| Crystal | Symmetry | System | Theory | Remark | net magnetization [μ_B/atom] | measured |
|---|---|---|---|---|---|---|
| CoPt3O6 | Cmmm | P = 2 GPa | MS1 | not the ground state | 0.30 | - |
| Cr3Si | Fm-3m | -1.6% uniaxial strain parallel to [001] | r2SCAN-L | doubtful | 0.50 | - |
| Co3CuAl2 | P4mm | (001) in-plane biaxial strain of +1.5% | optB88-vdW | - | 0.41 | - |
| Co4Pd3Pt | I4/mmm | - | PBEsol | - | 1.12 | - |
| MnAu2Ga | Fm-3m | +2.4% strain along the [110] axis, no transverse cell relaxation | HISS | - | 1.15 | - |
| Cs2MoF5 | P4/mmm | - | r2SCAN+D3(BJ)-ATM | not the ground state | 0.38 | - |
| FeAu3 | Pmmn | at the lattice parameters of TaAu3 | r²SCAN | - | 0.86 | unstrained FeAu3 (alloy, Fm-3m): saturation moment per atom = 0.725 μB |
| anti-ThCr2Si2-type Gd2BiO2 | - | - | PBEsol+SOC | - | 2.77 | - |